crystal, space group, system, theory, remark, result, experimental value
ScTaN2O, "Ima2, orthorhombic", -, DFT-PBEsol, -, density ρ 7.827 g cm⁻³; average nearest-neighbor distance ⟨dNN⟩ 2.045 Å; cell parameter a 7.701 Å; unit-cell edge length b 5.352 Å; lattice parameter c 5.558 Å; average distance from the Sc site to its 5 nearest neighbors 2.180 Å, -
K2NbF4, "I4/mmm, tetragonal", -, r2SCAN-L, -, average volume per atom 17.3 Å^3/atom, -
Mg2CdHgZn2Te6, P2, -, DFT (LDA), doubtful: the cell isn't fully relaxed, average volume per atom 28.0 Å^3/atom, -
TaMoAs2, "Imm2, orthorhombic", (100) plane strained biaxially by -2%, DFT-r2SCAN, -, D(E) averaged from about 0.2 eV below to about 0.2 eV above EF 0.334 states/eV per atom; Fermi velocity averaged over the Fermi surface 4.987 10⁵ m/s; unscreened plasma energy averaged over polarisation directions 3.788 eV; ρ0λ averaged over transport directions 18.35 10⁻¹⁶ Ω m²; energy relative to the unstrained structure 13.40 meV/atom; mean in-plane stress σ∥ (positive = tensile) -6.452 GPa, -
InGa3As2Sb2, "Amm2, orthorhombic", P = 2 GPa, r2SCAN+D4, -, average volume per atom 26.1 Å^3/atom, -
Ag2MgSiS3Se, "Cm, monoclinic", -, DFT-r2SCAN, -, formation enthalpy -0.74 eV per atom, -
BaZnAsF, P4/nmm, on the lattice of SrZnAsF, DFT-r2SCAN, -, "calculated direct gap Eg,dir 0.550 eV", -
tetragonal PbO, -, -0.8% uniaxial deformation along [100], rVV10, -, lowest optical phonon frequency at Γ (imaginary shown as negative) 81.12 cm^-1, -
Sn5GeAs6, Cm, -, optB86b-vdW, doubtful: the gap is so narrow that the bands may be crossed or inverted, calculated energy band gap 0.10 eV, -
CrC, "Cmcm, orthorhombic", -, DFT-r2SCAN, without LO-TO splitting, maximum zone-center phonon frequency (no LO-TO splitting) 655 cm^-1, -
ScNi5, F-43m, +0.8% biaxial strain in the (111) plane, DFT (LDA), -, D(E) averaged from about 0.2 eV below to about 0.2 eV above EF 1.371 states/eV per atom; energy relative to the unstrained structure 1.620 meV/atom; mean in-plane stress σ∥ (positive = tensile) 2.766 GPa, -
Mn3HgS2Te2, "P3m1, trigonal", -, PET-OMat-S (machine-learned potential), not the ground state; without LO-TO splitting, maximum zone-center phonon frequency (no LO-TO splitting) 288 cm^-1, -
CoRu3Sn8, "P422, tetragonal", -, HSEsol, -, average volume per atom 18.5 Å^3/atom, -
ZrPd3, Pm-3m, -, EAM (force field), -, average volume per atom 17.1 Å^3/atom, ZrPd3 (P63/mmc): volume 15.74 Å³/atom (diffraction)
Sn3Si2Ge, "Imm2, orthorhombic", (001) plane strained biaxially by -1.5%, GFN1-xTB (tight binding), -, energy relative to the unstrained structure 3.277 meV/atom; mean in-plane stress σ∥ (positive = tensile) -1.270 GPa, -
ordered Sn0.5Ge0.5S2, "Pc, monoclinic", -, r2SCAN+D3(BJ)-ATM, -, CBM effective mass 0.40 m0, -
K2MgBr2I2, "I4/mmm, tetragonal", -, SevenNet-0 (machine-learned potential), -, average volume per atom 36.7 Å^3/atom, -
Sc3AlC, "Cmmm, orthorhombic", -, optB86b-vdW, -, D(E) averaged from about 0.2 eV below to about 0.2 eV above EF 0.612 states/eV per atom, -
In2Ga2Se3Te, "Cm, monoclinic", -, r2SCAN+rVV10, -, calculated energy band gap 0.84 eV, -
Ti2ZrAl5, "I4/mmm, tetragonal", -, DFT-PBEsol, -, D(E) averaged from about 0.2 eV below to about 0.2 eV above EF 0.525 states/eV per atom; GH 83.93 GPa; Young's modulus (Voigt–Reuss–Hill average) 202.3 GPa; c11 199.1 GPa; c12 80.71 GPa; c13 64.91 GPa, -
Sc2ZnPd, Fm-3m, -, DFT-HSE06, -, D(E) averaged from about 0.2 eV below to about 0.2 eV above EF 0.500 states/eV per atom; Fermi velocity averaged over the Fermi surface 6.682 10⁵ m/s, -
Cr2Mn3Al, "P4/mmm, tetragonal", (001) plane strained biaxially by +3%, DFT-r2SCAN, doubtful, lowest optical phonon frequency at Γ (imaginary shown as negative) 78.77 cm^-1, -
AlSe2, P-1, -, r2SCAN+D3(BJ), -, highest Γ-point phonon frequency of the simulation cell 465.5 cm^-1, -
RePt8, "I4/mmm, tetragonal", -, r2SCAN+rVV10, -, formation enthalpy -0.05 eV per atom, -